Calculations on cubic AlP with r²SCAN-L yield a volume of 20 Å³ per atom.
With B3LYP, we obtain for mohite (Cu<sub>2</sub>SnS<sub>3</sub>) a volume of 22 Å³ per atom. When Cu2SnS3 (Cc) is measured, the volume is 20.06 Å³/atom (293 K, diffraction).
Calculations on CuAlTe<sub>2</sub> (I-42d) with r2SCAN yield a volume of 27 Å³ per atom.
Calculations on Bi4Ge3O12 (I-43d) with revPBE+D3 yield a volume of 15 Å³ per atom. When it is measured, the volume is 15.22 Å³/atom (diffraction).
Calculations on MnGeP<sub>2</sub> chalcopyrite with optB86b-vdW yield a volume of 20 Å³ per atom.
With r²SCANh, we obtain for gamma-TiAl (P4/mmm) a volume of 16 Å³ per atom.
Calculations on MgTe<sub>2</sub>O<sub>5</sub> (Pbcn) with PBEsol yield a volume of 14 Å³ per atom. In experiments on it, the volume is 14.44 Å³/atom (295 K, diffraction).
With r²SCAN0, we obtain for Na<sub>2</sub>CdGe<sub>2</sub>Se<sub>6</sub> (Cc) a volume of 28 Å³ per atom. When it is measured, the volume is 27.11 Å³/atom (296 K, diffraction).
With LDA, we obtain for Ti<sub>2</sub>GeC MAX phase a volume of 13 Å³ per atom.
Calculations on KBaB<sub>5</sub>O<sub>9</sub> (P2<sub>1</sub>/c) with revPBE+D3 yield a volume of 13 Å³ per atom. When it is measured, the volume is 12.29 Å³/atom (296 K, diffraction).
Calculations on orthoferrite YbFeO<sub>3</sub> (Pnma) with HSE06 yield a volume of 11 Å³ per atom. In experiments on it, the volume is 11.01 Å³/atom (diffraction).
With r2SCAN, we obtain for Cs<sub>2</sub>CO<sub>3</sub> (P2<sub>1</sub>/c) a volume of 21 Å³ per atom. Measurements on Cs2CO3 (P21/c) find a volume of 21.21 Å³/atom (diffraction).
With optB86b-vdW, we obtain for spinel ZnGa<sub>2</sub>O<sub>4</sub> (Fd-3m) a volume of 11 Å³ per atom.
Calculations on HoPt<sub>2</sub> (Fd-3m) with revTPSS yield a volume of 18 Å³ per atom. Experimentally, HoPt2 (Fd-3m) has a volume of 18.19 Å³/atom (diffraction).
Calculations on EuBiW<sub>2</sub>O<sub>9</sub> (Pnma) with r²SCAN+D4 yield a volume of 14 Å³ per atom. When EuBiW2O9 (Pnma) is measured, the volume is 13.99 Å³/atom (293 K, diffraction).
Calculations on Tl2Te3 (Cc) with r2SCAN yield a volume of 37 Å³ per atom. Experiment gives Tl2Te3 (Cc) a volume of 32.91 Å³/atom (diffraction).
With HSEsol, we obtain for TaCl<sub>5</sub> (C2/m) a volume of 30 Å³ per atom. In experiments on TaCl5 (C2/m), the volume is 26.38 Å³/atom (193 K, diffraction).
With PBEsol, we obtain for V5Si3 (I4/mcm) a volume of 13 Å³ per atom. When it is measured, the volume is 13.21 Å³/atom (diffraction).
Calculations on cubic Y<sub>2</sub>O<sub>3</sub> (Ia-3) with HSE06 yield a volume of 15 Å³ per atom. In experiments on Y2O3 (Ia-3), the volume is 14.91 Å³/atom (diffraction).
Calculations on fluorite-type CoSi<sub>2</sub> with PBE0 yield a volume of 12 Å³ per atom. Experimentally, CoSi2 (Fm-3m) has a volume of 12.87 Å³/atom (diffraction).
Calculations on Ti<sub>2</sub>InC MAX phase with optB88-vdW yield a volume of 15 Å³ per atom.
Calculations on CuSiO3·H2O (R-3) with HSE06+D3 yield a volume of 10 Å³ per atom. When it is measured, the volume is 9.99 Å³/atom (diffraction).
Calculations on terbium iron garnet (Tb<sub>3</sub>Fe<sub>5</sub>O<sub>12</sub>) with HSE06+D3 yield a volume of 12 Å³ per atom. Experimentally, Tb3Fe5O12 (Ia-3d) has a volume of 12.02 Å³/atom (diffraction).
Calculations on InTe (Fm-3m) with HSE06+D3 yield a volume of 28 Å³ per atom. Measurements on it find a volume of 29.22 Å³/atom (diffraction).
Calculations on tetragonal GdC<sub>2</sub> with rev-vdW-DF2 yield a volume of 14 Å³ per atom.
Calculations on AuSe (C2/m) with r²SCAN+rVV10 yield a volume of 23 Å³ per atom. Experimentally, AuSe (C2/m) has a volume of 23.02 Å³/atom (diffraction).
With LAK, we obtain for AuCu3-type LuPt<sub>3</sub> a volume of 17 Å³ per atom. Experimentally, it has a volume of 16.33 Å³/atom (diffraction).
With SCAN, we obtain for kesterite Cu<sub>2</sub>ZnSnS<sub>4</sub> a volume of 20 Å³ per atom. When Cu2ZnSnS4 (I-4) is measured, the volume is 20.02 Å³/atom (293 K, diffraction).
Calculations on L21 Pd<sub>2</sub>TiIn with rVV10 yield a volume of 17 Å³ per atom.
Calculations on cubic ZrO2 (Fm-3m) with r²SCAN+D4 yield a volume of 11 Å³ per atom. When it is measured, the volume is 10.99 Å³/atom (diffraction).
Calculations on NbMn<sub>2</sub> Laves phase with optB86b-vdW yield a volume of 13 Å³ per atom.
Calculations on Na<sub>2</sub>SiO<sub>3</sub> (Cmc2<sub>1</sub>) with optB88-vdW yield a volume of 13 Å³ per atom. In the lab, Na2SiO3 (Cmc21) shows a volume of 12.58 Å³/atom (diffraction).